Calculated properties

hybrid DFT (HSE06) gives InAl4AsSb4 (R3m) (on the lattice of GaAl4AsSb4) a calculated min. direct gap of 1.276 eV. In experiments on Sr2CuO3 (orthorhombic chain cuprate, Immm), a = 12.72, b = 3.904, c = 3.496 Å (powder X-ray diffraction, on the paper's own axes). DFT (r2SCAN) gives Sr2CuO3 (Immm) (-2% uniaxial strain along [001]) a lattice parameter a of 3.528 angstrom, a unit-cell edge length b of 3.958 angstrom, a unit-cell parameter c of 12.34 angstrom, a D_calc of 5.530 g cm⁻³, a ⟨dNN⟩ of 2.100 angstrom and a distance from copper to the closest atom in its first coordination shell of 1.909 angstrom. HISS gives MgAgZn (I4mm, No. 107) (same cell size and shape as MgRhZn) a calculated energy gap of 0.00 eV. PET-OMAD-S (machine-learned potential) predicts that HfGeTe (P4/nmm) has a bulk modulus B of 98 GPa. DFT (LDA) predicts that MgRhPtAu (Pmmm, No. 47) (remark: doubtful: it includes the strain energy of another functional's geometry) has a formation energy of -0.34 eV per atom. PET-OMat-S+D3(BJ) (machine-learned potential) gives Mg3ZnTe4 (P-43m) a min. optical phonon freq. at Γ (imag. as negative) of 45.69 cm⁻¹. rVV10 predicts that Au4S4IBr3 (P1, No. 1) has a polycrystalline transverse sound velocity of 1.379 km s⁻¹ and a Debye temperature derived from elastic moduli of 153.6 K. DFT (r2SCAN) gives Li3YP2 (P-3m1, No. 164) a formation energy of -1.18 eV per atom.